Simulation summary

Task: estimate the PET-OMat-S (machine-learned potential) result for In2Al2Cu4La3 (Fmm2, no. 42).
Answer: shear modulus (Hill average) 24.22 GPa, Young's modulus (Hill average) 64.98 GPa, highest zone-centre vibration of the computed cell 330.5 cm⁻¹, energy of mixing from La3Cu4Al4 and La3Cu4In4 in the I-43m structure 3.360 meV/atom, Poisson's ratio (Hill average) 0.342 and longitudinal speed of sound in a polycrystal 3.925 km/s

Task: estimate the r²SCAN result for Au2Mg5Ba (Immm, no. 71).
Answer: density of states within about 0.2 eV of the Fermi level 0.553 states/eV per atom

Q: What does HSE give for an Ag substitutional on Zn (AgZn) (next to 4 Al and 8 Zn) in AlZn3 (P4/mmm, no. 123) (substitution level 1/24) (remark: doubtful)?
A: The substitution energy is -0.1 eV.

Task: estimate the r²SCAN result for BPSe4 (I-4, no. 82).
Answer: lattice constant a 5.706 Å, lattice constant c 8.537 Å, density 4.274 g/cm³, mean distance to the nearest neighbour 2.093 Å and shortest distance between two atoms 2.064 Å

Q: What does HSE give for the (11-20) surface of Ti3Ru4Zn (R-3m) (4.3 Å film)?
A: The work function is 4.4 eV.

Q: What does LDA give for a neutral Sr vacancy defect (VSr) in Ga6Au3Sr2 (P31m, no. 157) (33-atom supercell)?
A: The density of states within about 0.4 eV of the Fermi level is 0.413 states/eV per atom.

Task: estimate the PBE0 result for a neutral N vacancy defect (VN) (next to 1 Ga, 1 Sc and 2 Y) in GaSc2YN4 (Pm, no. 6) (32-atom supercell).
Answer: calculated widest gap near the Fermi level 1.343 eV, calculated gap between filled and empty levels 1.306 eV, net spin moment of the cell 1 μB and largest spin moment on one atom 0.070 μB

Task: estimate the optB88-vdW result for SnCu4Au (F-43m, no. 216).
Answer: density of states within about 0.4 eV of the Fermi level 0.372 states/eV per atom

Q: What does HSE give for CaCuF5 (P-1) (remark: not the ground state; doubtful)?
A: The largest spin moment on one atom is 1.343 μB.

Q: What does r2SCAN+SOC give for the (10-10) surface of Y3As2Bi (P-3m1) (10.7 Å film)?
A: The density of states within about 0.2 eV of the Fermi level is 0.234 states/eV per atom.

Q: What does MS-B86bl give for a (110)-oriented SnZnCoRh surface (F-43m, no. 216) (8.6 Å thick) (remark: doubtful: it includes the strain energy of another functional's geometry)?
A: The surface energy is 1.2 J/m².

Task: estimate the GGA-PBEsol result for a (11-20)-oriented SnCuSb surface (P3m1, no. 156) (4.0 Å thick) (remark: doubtful).
Answer: density of states within about 0.2 eV of the Fermi level 0.526 states/eV per atom

Q: What does GGA-PBEsol give for BaPtIn3 (P4/nmm)?
A: The density of states within about 0.4 eV of the Fermi level is 0.505 states/eV per atom.

Task: estimate the r²SCAN result for an O substitutional on F (OF) (site 3 of 3) in CrSrF5 (C2/c, no. 15) (substitution level 1/20).
Answer: substitution energy 2.9 eV

Task: estimate the GGA-PBEsol result for a (100)-oriented Zn3Cd2S4Se surface (I-4m2, no. 119) (3.9 Å thick).
Answer: electron affinity 3.6 eV

Q: What does r²SCAN give for Al4Pt3MnY2 (C222, no. 21)?
A: The density of states within about 0.4 eV of the Fermi level is 0.582 states/eV per atom, the spin polarisation near the Fermi level is -2.28 % and the largest spin moment on one atom is 3.758 μB.

Task: estimate the HSE03 result for neutral antisite Ti on the Zr sublattice (TiZr) in a sheet of TiZr2Te6 (27-atom supercell) (remark: doubtful).
Answer: density of states within about 0.4 eV of the Fermi level 0.232 states/eV per atom

Q: What does optB86b-vdW give for a W substitutional on Ca (WCa) in Y2MgCa (P4mm, no. 99) (substitution level 1/8) (remark: doubtful: it includes the strain energy of another functional's geometry)?
A: The substitution energy is 2.7 eV.

Task: estimate the r²SCAN result for a (11-20)-oriented AlGaPd2Mg4 surface (P-6m2, no. 187) (10.9 Å thick).
Answer: density of states within about 0.2 eV of the Fermi level 0.489 states/eV per atom

Task: estimate the LDA result for a (100)-oriented slab of Sn6Au2Pd (around 10 Å in thickness, indices relative to the ordered structure's axes, outermost Sn exchanged for Pb) (remark: doubtful).
Answer: density of states within about 0.2 eV of the Fermi level 0.529 states/eV per atom

Q: What does r²SCAN give for a Mo substitutional on Sc (MoSc) (site 1 of 3) in BiInSc4O (P2_1/m, no. 11) (substitution level 1/16)?
A: The lattice constant a is 6.017 Å, the lattice constant b is 6.009 Å, the lattice constant c is 8.492 Å, the mean distance from the doped site to its nearest neighbour is 2.854 Å and the change in volume per atom is -0.376 %.

Task: estimate the r²SCAN result for the (010) surface of TiVO4 (P21/m) (9.2 Å film).
Answer: net magnetic moment 0.2 μB per atom

Measurements on undoped InSe (P-6m2) find a band gap of 1.31 eV (4 K, near-band-edge photoluminescence peak).
Task: estimate the HSE result for a vanadium substitutional on Se (site 1 of 2) in epsilon-indium monoselenide (substitution level 1/16) (remark: doubtful: the moment doesn't fit the electron count, so bands are partly filled on this k-mesh).
Answer: calculated widest gap near the Fermi level 0.425 eV, calculated gap between filled and empty levels 0.000 eV, net spin moment of the cell 3.5 μB and largest spin moment on one atom 2.848 μB

Task: estimate the optB88-vdW result for a Ge substitutional on Pt (GePt) in In2Pt3 (P6_3/mmc, no. 194) (substitution level 1/24).
Answer: density of states within about 0.4 eV of the Fermi level 0.285 states/eV per atom